Calculated properties

compound & space group & system & method & remark & result & expt. \\
\hline
Ca6Cr2O & No. 225 & - & r²SCAN & not the ground state & formation energy -0.5 eV atom⁻¹ & - \\
Sc4CoGa3 & No. 25 & - & r²SCAN & - & formation energy -0.5 eV atom⁻¹ & - \\
GeSc2Se2Te2 & No. 166 & - & r²SCAN & - & mass density 4.547 g/cm3; average nearest-neighbor distance 2.674 Å; lattice parameter a 3.861 Å; unit cell dimension c 48.85 Å; average nearest-neighbor distance at the 6-coordinate Sc site 3.220 Å & - \\
HfPtS3Te & P3m1 & +4.5% uniaxial strain along [0001], other dimensions held & r²SCAN+rVV10 & - & theoretical minimum direct band gap 1.246 eV & - \\
IF5 & No. 36 & (001)-plane biaxial strain: +2% & rev-vdW-DF2 & - & mean atomic volume 17 Å3/atom & unstrained IF5 (C2/c): volume = 15.91 Å³/atom (diffraction) \\
Mg2AsBiO6 & No. 146 & - & MS0 & - & directionally averaged hole effective mass (harmonic mean) 2.275 mₑ & - \\
MnFe3Co2Pd4 & No. 25 & - & HSE03 & - & theoretical energy gap 0.0 eV & - \\
CuGaTi2O6 & No. 146 & (10-10)-plane biaxial strain: -1.2% & HSE & - & theoretical energy gap 2.0 eV & - \\
Sr2CoPd3Al4 & P-4m2 & - & LDA & - & theoretical energy gap 0.0 eV & - \\
Nb2Mo5 & No. 139 & - & GGA-PBEsol & - & mean atomic volume 16 Å3/atom & - \\
C7H7Cl2CuN7 & No. 2 & - & HSE06+D3(BJ) & - & net magnetization 0.0 μB/atom & - \\
MnAu8Cu2 & No. 12 & (100)-plane biaxial strain: +1.5%, cell clamped out of plane & HSEsol & - & theoretical energy gap 0.0 eV & - \\
Ge2S3H2 & R-3 & +1.5% biaxial strain in the (0001) plane, other dimensions held & MN12-SX & - & theoretical energy gap 3.2 eV & - \\
SnGe2SSe5 & No. 8 & - & HSE06+D3 & - & mean atomic volume 24 Å3/atom & - \\
Ba2TlSbO6 & No. 225 & (001)-plane biaxial strain: -4.5%, cell clamped out of plane & TASK & - & theoretical minimum direct band gap 1.555 eV & - \\
HfTiP & P-62m & - & rMS-RPBEl & - & theoretical energy gap 0.0 eV & - \\
BrI & P63/mmc & - & rev-vdW-DF2 & - & mean atomic volume 48 Å3/atom & - \\
MoPd2 & Fmmm & on the lattice of CrPd2 & GGA-PBEsol & - & average nearest-neighbor distance 2.668 Å; average nearest-neighbor distance at the 12-coordinate Mo site 2.679 Å & - \\
α-MnSO4 & - & (001)-plane biaxial strain: -3.6%, cell clamped out of plane & HSEsol & - & theoretical energy gap 4.7 eV & - \\
Mg3Hg2STe4 & No. 160 & under uniaxial strain of +2% in the [1-100] direction & SCAN+rVV10 & - & theoretical energy gap 0.3 eV & - \\
FeB & Pnma & no spin & LDA (VWN) & doubtful: it includes the strain energy of another functional's geometry & energy relative to the ferromagnetically initialized state 55.51 meV per Fe atom & - \\
RbHgBr3 & Pm-3m & on the lattice of CsHgBr3 & r²SCAN & - & D(E) averaged from about 0.2 eV below to about 0.2 eV above E_F 0.154 states/eV per atom & - \\
ordered InP0.5As0.5 & No. 6 & (100)-plane biaxial strain: +0.5% & HSE & - & theoretical energy gap 0.8 eV & - \\
CuBiO2 & Immm & - & SevenNet-0 (machine-learned potential) & - & mean atomic volume 17 Å3/atom & - \\
MnBAsO & Pmc21 & at 6 GPa & rMS-RPBEl & - & net magnetization 0.0 μB/atom & - \\
Au3Cu4In2 & No. 12 & - & r²SCAN & - & lowest optical phonon frequency at Γ (imaginary shown as negative) 39.50 cm-1 & - \\
ordered Rb0.25K0.75I & No. 65 & lattice parameters set to RbTl3I4 values & HSE & - & average nearest-neighbor distance 3.569 Å; average nearest-neighbor distance at the 6-coordinate K site 3.579 Å & - \\
TaGeAs & No. 129 & - & PET-OMat-S (machine-learned potential) & - & isotropic shear modulus μ (Hill approximation) 81.37 GPa; VRH Young's modulus 204.8 GPa; elastic stiffness constant C11 216.5 GPa; elastic stiffness constant C12 111.4 GPa; elastic stiffness constant C13 80.60 GPa; elastic stiffness constant C33 297.7 GPa & - \\
CdZn4SeTe4 & Imm2 & - & SevenNet-l3i5 (machine-learned potential) & - & formation energy -0.5 eV atom⁻¹ & - \\
TiMnFePt & No. 216 & - & GGA-PBEsol & - & net magnetization 1.2 μB/atom & - \\
V2B & No. 140 & pressure: 20 GPa & PET-OMAD-S (machine-learned potential) & - & mean atomic volume 9 Å3/atom & - \\
ε-Ti2N & - & (100)-plane biaxial strain: +1.2% & HSE & - & strain energy 3.997 meV/atom; average in-plane stress (σ_xx + σ_yy)/2 (tensile > 0) 4.364 GPa & - \\